Calculated properties

crystal	symmetry	method	result	observed
zinc-blende cadmium(II) telluride	-	r2SCAN+D3	isotropic shear modulus 13.9 GPa; isotropic Young's modulus 37.5 GPa; isotropic Poisson's ratio 0.352; elastic constant C11 53.0 GPa; elastic constant C12 36.7 GPa; elastic constant C13 36.7 GPa	shear modulus = 14.2 GPa, Young's modulus = 36.5 GPa, Poisson's ratio = 0.41 (zincblende), C11 = 53.3 GPa (zinc blende), C12 = 36.81 GPa (zincblende, 298 K)
karrooite (magnesium dititanate)	-	AM05	isotropic shear modulus 73.9 GPa; isotropic Young's modulus 193 GPa; isotropic Poisson's ratio 0.308; elastic constant C11 312 GPa; elastic constant C12 150 GPa; elastic constant C13 106 GPa	Young's modulus = 250 GPa (298 K)
lithium azide	C2/m, monoclinic	HSE06+D3	isotropic shear modulus 18.7 GPa; isotropic Young's modulus 48.5 GPa; isotropic Poisson's ratio 0.295; elastic constant C11 74.3 GPa; elastic constant C12 21.6 GPa; elastic constant C13 14.9 GPa	-
cubic perovskite strontium titanium trioxide	-	RPBE	isotropic shear modulus 102 GPa; isotropic Young's modulus 251 GPa; isotropic Poisson's ratio 0.233; elastic constant C11 285 GPa; elastic constant C12 92.5 GPa; elastic constant C13 92.5 GPa	shear modulus = 116.8 GPa, Young's modulus = 285 GPa, Poisson's ratio = 0.24, C11 = 318.1 GPa (single crystal, 293 K, ultrasonic), C12 = 100.64 GPa (cubic, single crystal, 298 K)
β-gallium sesquioxide	C2/m, monoclinic	DFT-r2SCAN	isotropic shear modulus 79.4 GPa; isotropic Poisson's ratio 0.310; elastic constant C11 247 GPa; elastic constant C12 129 GPa; elastic constant C13 135 GPa; elastic constant C44 54.9 GPa	shear modulus = 88 GPa (β, 298 K, Voigt average of measured single-crystal stiffnesses), Poisson's ratio = 0.295 (β, single crystal)
Mg3Al2Si3O12	Ia-3d	vdW-DF2	isotropic shear modulus 75.5 GPa; isotropic Young's modulus 194 GPa; isotropic Poisson's ratio 0.282; elastic constant C11 254 GPa; elastic constant C12 94.7 GPa; elastic constant C13 94.7 GPa	shear modulus = 90 GPa (garnet, 298 K), Poisson's ratio = 0.274 (295 K, Voigt-Reuss-Hill average of measured elastic constants), C11 = 295 GPa (pyrope, garnet, single crystal, 298 K), C12 = 111.1 GPa (single crystal, Brillouin spectroscopy)
Rh	Fm-3m	DFT-PBEsol	isotropic shear modulus 174 GPa; isotropic Young's modulus 436 GPa; isotropic Poisson's ratio 0.256; elastic constant C11 470 GPa; elastic constant C12 211 GPa; elastic constant C13 211 GPa	shear modulus = 147 GPa (fcc), Young's modulus = 373 GPa (fcc), Poisson's ratio = 0.27, C11 = 413 GPa (fcc, 300 K), C12 = 194 GPa (fcc, 300 K)
cubic cobaltosic oxide	-	HSEsol	isotropic shear modulus 99.3 GPa; isotropic Young's modulus 263 GPa; isotropic Poisson's ratio 0.326; elastic constant C11 348 GPa; elastic constant C12 204 GPa; elastic constant C13 204 GPa	shear modulus = 83.7 GPa (polycrystal, 295 K, resonant ultrasound spectroscopy), Young's modulus = 219 GPa (polycrystal, 295 K, resonant ultrasound spectroscopy), Poisson's ratio = 0.308 (polycrystal, 295 K, resonant ultrasound spectroscopy)
rutile nickelous fluoride	-	r2SCAN+rVV10	isotropic shear modulus 33.3 GPa; isotropic Young's modulus 92.1 GPa; isotropic Poisson's ratio 0.381; elastic constant C11 139 GPa; elastic constant C12 131 GPa; elastic constant C13 102 GPa	shear modulus = 45.9 GPa (rutile, 300 K, Hill average from single-crystal elastic constants, ultrasonic pulse), Poisson's ratio = 0.331 (rutile, 300 K, Hill average from single-crystal elastic constants, ultrasonic pulse), C11 = 145 GPa (300 K, ultrasonic pulse superposition), C12 = 110.4 GPa (300 K, ultrasonic pulse superposition), C13 = 90.9 GPa (300 K, ultrasonic pulse superposition)
A15 Nb3Sn	Pm-3n	AM05	isotropic shear modulus 38.7 GPa; isotropic Young's modulus 108 GPa; isotropic Poisson's ratio 0.399; elastic constant C11 235 GPa; elastic constant C12 151 GPa; elastic constant C13 151 GPa	Young's modulus = 130 GPa (A15, polycrystal, 300 K, reacted layer, about 1-2 at.% Cu, slightly Sn-poor, vibrating reed), C11 = 253.8 GPa (single crystal, 300 K, ultrasonic velocity), C12 = 112.4 GPa (single crystal, 300 K, 24.5 at.% Sn, ultrasonic)
NaCl-type potassium iodide	-	HSE06+D3	isotropic shear modulus 7.33 GPa; isotropic Young's modulus 18.9 GPa; isotropic Poisson's ratio 0.291; elastic constant C11 40.1 GPa; elastic constant C12 2.6 GPa; elastic constant C13 2.6 GPa	shear modulus = 5.91 GPa (rock salt, single crystal, 300 K, Hill average of single-crystal constants, ultrasonic pulse), Young's modulus = 15.34 GPa (NaCl structure, polycrystal, 298 K, Voigt-Reuss-Hill average of single-crystal constants, from single-crystal elastic constants), Poisson's ratio = 0.29 (NaCl structure, polycrystal, 298 K, Voigt-Reuss-Hill average of single-crystal constants, from single-crystal elastic constants), C11 = 27.1 GPa (cubic, single crystal, 300 K), C12 = 4.3 GPa (adiabatic)
HfB2O5	P21/c	BLYP	isotropic shear modulus 128 GPa; isotropic Young's modulus 318 GPa; isotropic Poisson's ratio 0.246; elastic constant C11 371 GPa; elastic constant C12 124 GPa; elastic constant C13 91.2 GPa	-
forsterite (Mg2SiO4)	Pnma	HSEsol	isotropic shear modulus 84.6 GPa; isotropic Young's modulus 210 GPa; isotropic Poisson's ratio 0.241; elastic constant C11 208 GPa; elastic constant C12 75.8 GPa; elastic constant C13 72.6 GPa	shear modulus = 81.1 GPa (forsterite (olivine), single crystal, 298 K, isotropic average), Young's modulus = 201 GPa (orthorhombic, 293 K, polycrystal average from single-crystal data), Poisson's ratio = 0.241 (295 K, Voigt-Reuss-Hill average of measured elastic constants)
wurtzite InN	P63mc	AM05	isotropic shear modulus 55.4 GPa; isotropic Young's modulus 146 GPa; isotropic Poisson's ratio 0.317; elastic constant C11 215 GPa; elastic constant C12 103 GPa; elastic constant C13 85.7 GPa	C12 = 104 GPa (298 K); InN (P63mc): C11 = 225 GPa (film, grazing-incidence inelastic x-ray scattering), C13 = 108 GPa (film, grazing-incidence inelastic x-ray scattering)
thallium arsenic selenide	R3m, rhombohedral	DFT-r2SCAN	isotropic shear modulus 5.15 GPa; isotropic Young's modulus 14.2 GPa; isotropic Poisson's ratio 0.373; elastic constant C11 24.5 GPa; elastic constant C12 14.9 GPa; elastic constant C44 6.3 GPa	C11 = 33.9 GPa (acoustic velocity), C44 = 8.15 GPa (acoustic velocity)
permingeatite (Cu3SbSe4)	-	rev-vdW-DF2	isotropic shear modulus 19.1 GPa; isotropic Young's modulus 51.9 GPa; isotropic Poisson's ratio 0.360; elastic constant C11 78.6 GPa; elastic constant C12 54.0 GPa; elastic constant C13 53.4 GPa	shear modulus = 19 GPa (298 K), Young's modulus = 53 GPa (298 K), Poisson's ratio = 0.3 (polycrystal, 96.6% dense, 295 K, from measured sound velocities)